Simulation summary

We ran DFT-HSE06 on Ni4CoAl5 (space group P4/mmm, tetragonal) and found that its computed E_g is 0.00 eV.

When triclinic CuWO4 (space group P-1) (+2.4% biaxial strain in the (001) plane) is calculated with WC, the computed E_g is 0.00 eV. As measured, unstrained CuWO4 (triclinic, wolframite-related, P-1) has a band gap of 2.3 eV (300 K, optical absorption).

When Mg2ZnAs2 (space group Ibam, orthorhombic) is calculated with PET-OMAD-S (machine-learned potential), the mean atomic volume is 19.4 Å3/atom.

We ran DFT-PBEsol on iridium oxide (space group P42/mnm, tetragonal) (under +3.38% shear between [100] and [001]) and found that its computed E_g is 0.00 eV. Measurements on unstrained IrO2 (rutile, P42/mnm) find a band gap of 0 eV (metallic, no gap).

We ran GFN1-xTB (tight binding) on Ti4AlN4 (space group I4/m, tetragonal) and found that its mean atomic volume is 9.3 Å3/atom.

When Cd2Ru3O8 (space group C2/m, monoclinic) is calculated with DFT-PBEsol, the computed E_g is 0.00 eV.

When 2H-tungsten diselenide (under +2.25% shear between [11-20] and [1-100]) is calculated with TASK, the computed minimum vertical band gap is 1.699 eV. In experiments on unstrained WSe2 (P63/mmc), the smallest direct gap is 1.62 eV (300 K, piezoreflectance).

We ran SevenNet-0 (machine-learned potential) on Li2CdSnS4 (space group I-42m, tetragonal) and found that its elastic stiffness coefficient c44 is 19.21 GPa, its Poisson's ratio ν_H in the Hill approximation is 0.305, its longitudinal sound velocity v_l (polycrystalline) is 4.025 km s⁻¹, its shear sound speed (polycrystalline) is 2.132 km s⁻¹ and its Debye temperature Θ_D from the average sound velocity is 248.5 K.

When ordered Zr0.75Hf0.25O2 (space group Pmm2, orthorhombic) (under +4.5% shear between [100] and [010]) is calculated with rev-vdW-DF2, the m_e* is 0.79 m0.

When Ac2HfN2Se2 (space group I4/mmm, tetragonal) is calculated with DFT-PBEsol, the orientationally averaged effective hole mass (harmonic average) is 0.322 m0, the modulus of rigidity (Hill average) is 61.82 GPa, the Young's modulus (Voigt–Reuss–Hill average) is 154.6 GPa, the elastic stiffness coefficient c11 is 237.5 GPa and the elastic stiffness coefficient c12 is 103.8 GPa.

We ran r²SCAN+rVV10 on C7H7NO3S (space group P-1) and found that its computed E_g is 1.91 eV.

When WPt6Zn (space group P4/mmm, tetragonal) is calculated with DFT-PBEsol, the formation energy is -0.35 eV atom⁻¹.